Crystal; Space group; Case; Method; V/N [A^3/atom]; experiment
hexagonal yttrium monoaluminate; -; -; PET-MAD-S 1.6 (machine-learned potential); 11.8; volume 12.34 Å³/atom (diffraction)
wurtzite zinc monoxide; -; (0001) in-plane biaxial strain of -1.5%; PBE+D3(BJ); 11.9; unstrained ZnO (P63mc): volume 11.90 Å³/atom (293 K, diffraction)
α-elemental tin; -; (001) in-plane biaxial strain of +1.5%; PBEsol; 35.5; unstrained Sn (Fd-3m): volume 34.19 Å³/atom (diffraction)
Ge3Ga2Te6; No. 160; (0001) in-plane biaxial strain of -2%; vdW-DF-cx; 27.1; -